Computed values

Ba<sub>2</sub>SrFeO<sub>6</sub> (space group Fm-3m) | r²SCAN+U | volume: 14.9 Å³ per atom
Cu<sub>2</sub>CoF<sub>6</sub> (space group Cc) | r²SCAN+U | volume: 11.8 Å³ per atom
LaNi<sub>2</sub>Al (space group Pmmn) | r2SCAN | volume: 18.5 Å³ per atom
TiNbO4 (space group Cmmm) | r²SCAN+U | volume: 11.3 Å³ per atom
Mg<sub>3</sub>CrRh<sub>4</sub> (space group P4/mmm) | r2SCAN | volume: 14.4 Å³ per atom
Ba<sub>12</sub>PtAu<sub>5</sub> (space group C2/m) | r²SCAN+rVV10 | volume: 47.4 Å³ per atom
IrPtB (space group Fdd2) | r2SCAN | volume: 12.5 Å³ per atom
AcGaF<sub>6</sub> (space group R-3m) | r2SCAN | volume: 12.8 Å³ per atom
Pd<sub>2</sub>Zn<sub>5</sub> (space group P4/mbm) | r2SCAN | volume: 14.9 Å³ per atom
Sc<sub>3</sub>Pt<sub>2</sub>Si<sub>4</sub> (space group C2/m) | r2SCAN | volume: 16.8 Å³ per atom
Dy6SeO12 (space group R-3) | r2SCAN | volume: 13.1 Å³ per atom
C<sub>34</sub>H<sub>26</sub>O<sub>4</sub> (space group P-1) | r²SCAN+rVV10 | volume: 9.1 Å³ per atom
KNaS3 (space group Cmc21) | r²SCAN+rVV10 | volume: 24.7 Å³ per atom
Cs<sub>2</sub>ZnBiH (space group P2<sub>1</sub>/m) | r²SCAN+rVV10 | volume: 36.1 Å³ per atom
Dy<sub>2</sub>InGe<sub>2</sub> (space group P4/mbm) | r2SCAN | volume: 22.5 Å³ per atom; vs experiment: volume 22.20 Å³/atom (120 K, diffraction)
MgV<sub>2</sub>Br<sub>6</sub> (space group C2/m) | r²SCAN+U+rVV10 | volume: 25.9 Å³ per atom
Ti2Rh2In3 (space group R-3m) | r2SCAN | volume: 18.2 Å³ per atom
Ca2Ru3Ir2B4 (space group Fmmm) | r2SCAN | volume: 13.8 Å³ per atom
La<sub>3</sub>Pt<sub>2</sub>Au<sub>4</sub> (space group C2/m) | r2SCAN | volume: 23.7 Å³ per atom
Mg<sub>2</sub>Pd<sub>8</sub>Pt<sub>3</sub> (space group P-1) | r2SCAN | volume: 15.1 Å³ per atom
Tl<sub>2</sub>CuSnCl<sub>6</sub> (space group Fm-3m) | r²SCAN+rVV10 | volume: 25.6 Å³ per atom
InGe<sub>2</sub>NbO<sub>8</sub> (space group I-4m2) | r2SCAN | volume: 11.4 Å³ per atom
Pu2SbTe (space group P4/mmm) | r²SCAN+rVV10 | volume: 31.4 Å³ per atom
BaPd2InSn (space group P4/nmm) | r2SCAN | volume: 24.6 Å³ per atom